Simulation summary

Ca5Ir [Pnma] was studied in DFT-r2SCAN, where its mean Bader charge (Ca) equals 0.77 e and its mean Bader charge (Ir) equals -3.83 e.
Within DFT-r2SCAN, Ca2Co5Si4 [Fmmm] is found to have an elastic constant (C44) of 88.0 GPa, an elastic constant (C55) of 96.1 GPa and an elastic constant (C66) of 67.7 GPa.
La4IrTeSe2 [P2/m] was studied in r2SCAN+rVV10, where its elastic constant (C11) equals 95.6 GPa, its elastic constant (C12) equals 41.8 GPa, its elastic constant (C13) equals 45.6 GPa, its elastic constant (C22) equals 119 GPa, its elastic constant (C23) equals 52.5 GPa and its elastic constant (C33) equals 97.4 GPa.
Within DFT-HSE06, SrZrTeO6 [P312] is found to have a computed least direct gap of 4.62 eV, a computed band gap with spin-orbit coupling of 4.55 eV and a computed least direct gap with spin-orbit coupling of 4.62 eV.
Pd3PtCu6 [P21/m] was studied in DFT-r2SCAN, where its resistivity times mean free path along worst axis equals 15.9 ×10⁻¹⁶ Ω m².
Within DFT-r2SCAN, Sr2MgGa4Sn3 [P-4m2] is found to have a states at the Fermi level per eV per atom of its element (Sr 4d) of 0.23, a states at the Fermi level per eV per atom of its element (Ga 4s) of 0.095, a states at the Fermi level per eV per atom of its element (Ga 4p) of 0.30, a states at the Fermi level per eV per atom of its element (Sn 5s) of 0.081 and a states at the Fermi level per eV per atom of its element (Sn 5p) of 0.17.
Within DFT-r2SCAN, Mo2CrGe [P42/mmc] is found to have a states at the Fermi level per eV per atom of its element (Mo 4d) of 0.59, a states at the Fermi level per eV per atom of its element (Cr 3d) of 0.62, a states at the Fermi level per eV per atom of its element (Ge 4s) of 0.017 and a states at the Fermi level per eV per atom of its element (Ge 4p) of 0.14.
B2 ZrRu was studied in DFT-r2SCAN, where its formation energy equals -0.72 eV/atom. Measurements on it find a formation enthalpy of -137 kJ/mol (calorimetry).
Within DFT-r2SCAN, Sr2RhAu3Ga4 [P-4m2] is found to have an absorption of a small sphere in water (400 to 700 nm) of 24 μm²/μm³ and an absorption of a small sphere in water (700 to 1350 nm) of 4.4 μm²/μm³.
Ba3MnU2S9 [P-3m1] was studied in r2SCAN+rVV10, where its formation energy equals -1.93 eV/atom.
Within DFT-r2SCAN, Ag3TiF8 [C222] is found to have a resistivity times mean free path along worst axis of 904 ×10⁻¹⁶ Ω m² and a spin polarisation of current of -100 %.
Mn7Si3O14 [P21] was studied in r2SCAN+U, where its nearest neighbours (Si–O) equals 1.60 Å and its nearest neighbours (Mn–O) equals 1.84 Å.